[HSE06+D3] In2HgTe4 in I-42m: static ε_r = 13.2; vs measured: static permittivity 11.06 (defect stannite, single crystal, in the basal plane, 300 K, infrared reflectivity)
[DFT (LDA)] AlSmO3 in Pnma: static ε_r = 18.5; vs measured: static permittivity 19
[DFT-PBEsol] Ga2CaO4 in Pna21: static ε_r = 12.6; vs measured: Ga2CaO4 (phase not stated): static permittivity 10.6 (ceramic, at microwave frequency, sintered at 1275 C)
[r2SCAN+rVV10] 1:2 ordered perovskite Ta2MgBa3O9: static ε_r = 26.1; vs measured: static permittivity 25 (ceramic, at 10.5 GHz)
[PBE+U] eskolaite (Cr2O3): static ε_r = 11.5; vs measured: static permittivity 12
[DFT-PBEsol] NbYSr2O6 in P21/c: static ε_r = 32.6; vs measured: static permittivity 32 (ceramic, microwave frequency)
[DFT-r2SCAN] NaBrO3 in P213: static ε_r = 5.8; vs measured: static permittivity 5.96 (NaClO3 structure, single crystal, 298 K)
[DFT-HSE06] MoBi2O6 in P21/c: static ε_r = 33.3
[HSEsol] gadolinium orthoferrite (FeGdO3): static ε_r = 25.8
[DFT-PBE] corundum-type Ta2Mg4O9: static ε_r = 13.3; vs measured: static permittivity 11.5 (corundum-type, ceramic, at microwave frequencies)
[DFT-PBEsol] VCuLiO4 in Imma: static ε_r = 15.2; vs measured: static permittivity 7.4 (single crystal, along a, 2 K, linear background of quasi-static polarisation loops)
[r2SCAN+D4] Ca3Al2Si3O12 in Ia-3d: static ε_r = 8.5; vs measured: static permittivity 7.6 (grossularite garnet)
[r2SCAN+D3] ZnBi2B2O7 in Pba2: static ε_r = 19.2; vs measured: static permittivity 36.8 (orthorhombic, single crystal, 298 K, component eps11, constant stress)
[PBE0] CsCl-type CsI in Pm-3m: static ε_r = 8.4; vs measured: static permittivity 6.31
[revPBE+D3] monoclinic double perovskite NbInSr2O6: static ε_r = 26.6; vs measured: NbInSr2O6 (phase not stated): static permittivity 26 (ceramic, microwave frequency)
[DFT-r2SCAN] clinopyroxene MgCaSi2O6: static ε_r = 8.0; vs measured: static permittivity 10 (diopside)